Compound; Symmetry; Case; Functional; Remark; Result; measured
MgSnAsSb; R3m; -; PET-OMat-S (machine-learned potential); -; "c44 10.73 GPa; polycrystalline Poisson's ratio ν (Hill average) 0.303; isotropic aggregate V_P 3.545 km s⁻¹; v_t (polycrystal) 1.885 km s⁻¹; Θ_D (elastic) 197.6 K"; -
Pd2Zn3; R-3m; -; PET-MAD-S 1.6 (machine-learned potential); -; enthalpy of formation -0.46 eV/atom; -
EuPtSn2Si; I4mm; -; r2SCAN; -; magnetic moment per atom 1.38 μB/atom; -
HgZn4S5; I-4; +0.8% biaxial strain in the (001) plane; r²SCAN+SOC; -; volume 20.7 Å^3/atom; -
SrAl2Sb2; R-3m; -; PET-OMat-S (machine-learned potential); -; enthalpy of formation -0.43 eV/atom; -
B2 VRu; Pm-3m; -; PET-OMAD-S (machine-learned potential); -; volume 13.1 Å^3/atom; volume 13.50 Å³/atom (diffraction)
Os2S5; C2/m; -; LDA; -; enthalpy of formation -0.16 eV/atom; -
Y2Pt2Ag; Immm; constrained to the Y2Pt2Cu lattice; BEEF-vdW; doubtful: the average over energy may be far from the value at the Fermi level itself, and can even change the other way; density of states within about 0.2 eV of the Fermi energy 0.589 states/eV per atom; -
MgMnCo4Au2N2; I4/mmm; -; PET-OMat-S (machine-learned potential); -; enthalpy of formation -0.18 eV/atom; -
Sc2Ru3Ir; R-3m; constrained to the Sc2Fe3Ir lattice; SevenNet-l3i5 (machine-learned potential); -; wavenumber of the lowest-lying optical phonon at the Brillouin zone centre (negative if imaginary) 58.00 1/cm; -
Pd2Cl5F3; Cm; -; r2SCAN; -; wavenumber of the lowest-lying optical phonon at the Brillouin zone centre (negative if imaginary) 68.22 1/cm; -
B8 barium monoxide; -; -; DD-r²SCANH; -; theoretical min. direct gap 4.578 eV; BaO (NaCl type, Fm-3m): smallest direct gap 3.98 eV (single crystal, 2 K, direct gap at X point)
Ga3B4P7; I-4m2; -; MACE-MPA-0 (machine-learned potential); without LO-TO splitting; ω_max(Γ) 512 1/cm; -
KCu2SbSe4; I-42m; -; PBEsol; -; density of states within about 0.2 eV of the Fermi energy 0.089 states/eV per atom; -
VCuAl; P4/nmm; -; HISS; -; density of states within about 0.2 eV of the Fermi energy 0.315 states/eV per atom; -
MgZrPdAg; F-43m; -; LDA; -; volume 17.2 Å^3/atom; -